| compound | symmetry | system | functional | remark | result | experimental value |
|---|---|---|---|---|---|---|
| monoclinic CoSb<sub>2</sub> | P2<sub>1</sub>/c, no. 14 | +1.2% uniaxial strain along [100] | PBEsol | - | N(E) within ~0.4 eV of E<sub>F</sub> 0.281 states/eV per atom; energy relative to the unstrained structure 1.344 meV atom⁻¹; σ<sub>uniaxial</sub> (tensile > 0) 1.994 GPa | - |
| InLiO | P4/mmm | - | PBEsol | - | volume per atom 13.2 A^3/atom | - |
| LiNbO<sub>2</sub>S | Cc, no. 9 | - | SevenNet-0 (machine-learned potential) | - | softest optical mode frequency at q = 0 (negative if unstable) 40.82 cm-1 | - |
| SrAuAs | P6<sub>3</sub>/mmc, no. 194 | +3% biaxial strain in the (10-10) plane | PBE | doubtful: the k-mesh, or the interpolation on it, may be too coarse | softest optical mode frequency at q = 0 (negative if unstable) 40.54 cm-1 | - |
| ZrSiC<sub>2</sub> | P3m1, no. 156 | - | PBEsol | doubtful | mean electronic dielectric constant ε<sub>∞</sub> 13.59; isotropically averaged refractive index n(λ → ∞) 3.686 | - |
| In<sub>6</sub>GaPAs<sub>6</sub> | R3m, no. 160 | - | revTPSS | doubtful: it includes the strain energy of another functional's geometry | ΔE<sub>f</sub> -0.17 eV per atom | - |
| Hf<sub>4</sub>CN<sub>3</sub> | Pm-3m, no. 221 | - | PBE | - | crystal density 13.43 g/cc; mean nearest-neighbour distance 2.281 Å; unit cell dimension a 4.562 Å; average distance from the Hf site to its 6 nearest neighbors 2.281 Å | - |
| WMoSe4 | Pmma | -2% biaxial strain in the (100) plane | vdW-DF-cx | - | theoretical VBM–CBM gap 0.83 eV | Mo0.5W0.5Se2 (monolayer, P63/mmc): optical gap = 1.65 eV (monolayer, 12 K, photoluminescence) |